How well do first-principles methods describe PrMgPt (P-62m)?

Volume. Calculations give 22.94 Å³/atom with r2SCAN. Experiment gives 22.48 Å³/atom (diffraction).